DFT results

According to PBE+D3, diphosphorus triselenide in P2$_{1}$/c (at the lattice parameters of As$_{2}$Se$_{3}$) has a theoretical E$_{gap}$ of 1.39 eV.
According to vdW-DF-C09, SnCdCu$_{2}$O$_{4}$ in P4mm has a theoretical E$_{gap}$ of 0.00 eV.
At the LDA+U level, ZrSiN$_{2}$O in P2$_{1}$ shows a theoretical E$_{gap}$ of 3.23 eV.
According to PBEsol, SnSi$_{2}$CGe$_{2}$ in Imm2 (+2.4% equibiaxial strain in (001), other strain components zero) has a theoretical E$_{gap}$ of 0.00 eV.
According to WC, SnNiCu$_{2}$ in Amm2 has a theoretical E$_{gap}$ of 0.00 eV.
According to LDA, ordered ScGa$_{0.5}$Al$_{0.5}$O$_{3}$ in R3 has a theoretical E$_{gap}$ of 4.39 eV.
According to PBEsol, HfNi6Ge3Si3 in P-6m2 (-2.25% biaxial strain in the (0001) plane, other dimensions held) has a theoretical E$_{gap}$ of 0.00 eV.
At the GW (G0W0 from PBE) level, wurtzite aluminum arsenide in P6$_{3}$mc ([11$\bar{2}$0] axis strained by -3.6%, remaining dimensions unchanged) shows a theoretical E$_{gap}$ of 2.06 eV. Measurements on unstrained AlAs (F-43m) find a band gap of 2.16 eV (approximate).
According to HSE06@PBE, Al3GaO6 in Cm (-4.5% biaxial strain in the (010) plane, other dimensions held) has a theoretical E$_{gap}$ of 6.56 eV. When Al3GaO6 (alloy, R-3c) is measured, the band gap is 7.88 eV (film, XPS energy-loss onset).
At the HSE06 level, Sc$_{2}$YN$_{3}$ in P2/m shows a theoretical E$_{gap}$ of 0.93 eV.
According to vdW-DF-cx, GaAl3As3Sb in R3m has a theoretical E$_{gap}$ of 0.61 eV.
According to PBE0@PBE, Cs$_{6}$OCl$_{4}$ in R$\bar{3}$c ([11$\bar{2}$0] axis strained by +1.6%, remaining dimensions unchanged) has a theoretical E$_{gap}$ of 4.42 eV.
At the HSEsol level, ordered Sn$_{0.5}$Ge$_{2.5}$N$_{4}$ in Pm (biaxial ε$_{∥}$ = -1.2%, (001) plane) shows a theoretical E$_{gap}$ of 3.09 eV.
At the HSE06@PBE level, Al$_{3}$P$_{2}$As in Imm2 (biaxial ε$_{∥}$ = +0.8%, (001) plane) shows a theoretical E$_{gap}$ of 2.10 eV.
According to PBE+D3(BJ), beta-magnesium chloride has a theoretical E$_{gap}$ of 5.57 eV. As measured, MgCl2 (R-3m) has a band gap of 9.2 eV.
According to PBEsol, GeSi5C5Sn in Pm has a theoretical E$_{gap}$ of 0.00 eV.